## hexagonal GST-147 (space group P-3m1), +1.2% (0001) biaxial strain
rev-vdW-DF2 results
volume per atom: 32.0 A^3/atom

## HfTi3N4 (space group P4/mmm), +0.5% biaxial strain in the (001) plane
PBE results
length of lattice vector a: 3.091 Å
c: 8.640 Å
ρ: 7.609 g/cm³
mean nearest-neighbour (NN) spacing: 2.106 Å
shortest Hf nearest-neighbour distance: 2.185 Å
maximum first-shell Hf–neighbour separation r_max: 2.204 Å

## silicon carbide (SiC) (space group P3m1)
PET-OMat-S (machine-learned potential) results
volume per atom: 10.9 A^3/atom
experimental value: SiC (R3m): volume 10.33 Å³/atom (diffraction)

## Sn2GeSe6, 2D sheet, both in-plane lattice constants changed by +1.5%
PBE results
remark: without LO-TO splitting
highest phonon wavenumber at q = 0 (without LO–TO splitting): 258 1/cm

## PdNi3 (space group Pmm2)
PET-OMat-S (machine-learned potential) results
B_0: 187 GPa

## Rb2TeCl3I3 (space group R3m), same cell size and shape as Cs2TeCl3I3
LDA results
calculated E_gap: 1.79 eV

## LiPSe2 (space group Cm)
PBE results
remark: without LO-TO splitting
highest phonon wavenumber at q = 0 (without LO–TO splitting): 395 1/cm

## KLiNb2O6 (space group R3)
PBE results
lowest optical-branch frequency at the BZ center (negative for an imaginary mode): 101.6 1/cm

## silica (SiO2) (space group Ima2), +0.8% (001) biaxial strain
PBE results
m_e*: 1.14 m0
experimental value: SiO2 (amorphous): electron mass 0.5 m_e (film, tunnelling effective mass, thermally grown thin oxide, Fowler-Nordheim tunnelling)

## In3AlNAs3 (space group P3m1)
PET-MAD-S 1.6 (machine-learned potential) results
remark: without LO-TO splitting
highest phonon wavenumber at q = 0 (without LO–TO splitting): 706 1/cm

## BiSbSe3, 2D sheet
LDA results
remark: doubtful
valence band maximum below the vacuum level: 5.92 eV

## ScBP2 (space group P3m1)
MACE-MPA-0 (machine-learned potential) results
remark: doubtful: it relaxed to a cell whose proportions differ from the given one's by over 8%
lowest optical-branch frequency at the BZ center (negative for an imaginary mode): 54.87 1/cm

## epsilon-tantalum nitride (space group P-62m), -0.75% (10-10) biaxial strain
PBE results
volume per atom: 11.4 A^3/atom
experimental value: unstrained TaN (P-62m): volume 11.34 Å³/atom (diffraction)

## ZnHgCdTe3 (space group P3m1)
optB88-vdW results
remark: doubtful: the gap is so narrow that the bands may be crossed or inverted
calculated E_gap: 0.04 eV

## rock salt titanium nitride
CHGNet 0.3.0 (machine-learned potential) results
remark: without LO-TO splitting
highest phonon wavenumber at q = 0 (without LO–TO splitting): 271 1/cm

## PtZrSe4 (space group P2/c), -0.5% (100) biaxial strain
PET-MAD-S 1.6+D3(BJ) (machine-learned potential) results
remark: without LO-TO splitting
highest phonon wavenumber at q = 0 (without LO–TO splitting): 246 1/cm

## NbRuO4 (space group Cmmm)
r2SCAN results
electronic density of states near the Fermi level (within about 0.2 eV): 0.597 states/eV per atom

## Sr2GaSbO6 (space group Fm-3m)
WC results
m_e*: 0.20 m0

## Bi2SSeTe, 2D sheet
LDA results
remark: doubtful
electron affinity: 5.19 eV

## TiWZr2O8 (space group Pm)
LDA+U results
net magnetization: 0.00 μ_B/atom

## MgSnSeTe (space group R3m)
PBE+D3(BJ) results
ρ: 4.483 g/cm³
mean nearest-neighbour (NN) spacing: 2.737 Å
length of lattice vector a: 4.339 Å
c: 23.83 Å
average distance from the Mg site to its 4 nearest neighbors: 2.736 Å

## Tl3AsO3 (space group R3m)
SevenNet-l3i5 (machine-learned potential) results
remark: doubtful: the cell is unstable against strain in DFT
modulus of rigidity (Hill average): 3.73 GPa
E_VRH: 10.28 GPa
C11: 24.10 GPa
C12: 16.71 GPa
C13: 8.02 GPa
C33: 17.45 GPa

## Pb4SSeTe2 (space group Pmm2), +1.6% biaxial strain in the (001) plane
GFN1-xTB (tight binding) results
volume per atom: 27.8 A^3/atom

## HfSiO4 (space group P-6m2)
LDA results
calculated smallest direct gap: 5.014 eV